First-principles data

PBEsol gives VS (Pnma) an atomic volume of 13.0 Å3/atom. Measurements on it find a volume of 14.11 Å³/atom (diffraction).
vdW-DF2 predicts that InAl6P7 (Imm2) has an atomic volume of 22.4 Å3/atom.
PBEsol predicts that SrAg2P (#119) has an atomic volume of 23.0 Å3/atom.
HSE06+D3 gives HRhS2 (#31) ((010)-plane biaxial strain: +2%) an atomic volume of 16.1 Å3/atom.
BLYP predicts that SiGe (R3) has an atomic volume of 21.7 Å3/atom.
r2SCAN gives Zn2PtAg (Pmmm) an atomic volume of 14.9 Å3/atom.
r2SCAN gives ordered MgS0.4Te0.6 (#119) an atomic volume of 28.8 Å3/atom.
PET-OMat-S (machine-learned potential) predicts that La2Ir3Ge (#166) has an atomic volume of 19.3 Å3/atom.
LDA predicts that Cd3Al2Te6 (#146) has an atomic volume of 31.8 Å3/atom.
PBEsol gives RbGaGeBr6 (#149) an atomic volume of 34.8 Å3/atom.
PBEsol predicts that brookite titanium dioxide (#61) has an atomic volume of 10.6 Å3/atom. Measurements on TiO2 (Pbca) find a volume of 10.72 Å³/atom (diffraction).
PBEsol gives Sr4ZnCdBi4 (#8) ((001)-plane biaxial strain: +3.6%) an atomic volume of 34.3 Å3/atom.
r2SCAN+D3(BJ)-ATM gives BaGeAs2O8 (#12) an atomic volume of 13.8 Å3/atom.
HSE06+D3 predicts that 3R-molybdenum diselenide (-3% uniaxial strain parallel to [11-20]) has an atomic volume of 19.8 Å3/atom.
r2SCAN predicts that InGa3Sb2As2 (R3m) has an atomic volume of 27.2 Å3/atom.
vdW-DF-C09 gives tungstenite (tungsten disulfide) (#194) an atomic volume of 17.4 Å3/atom. In experiments on WS2 (P63/mmc), the volume is 17.68 Å³/atom (diffraction).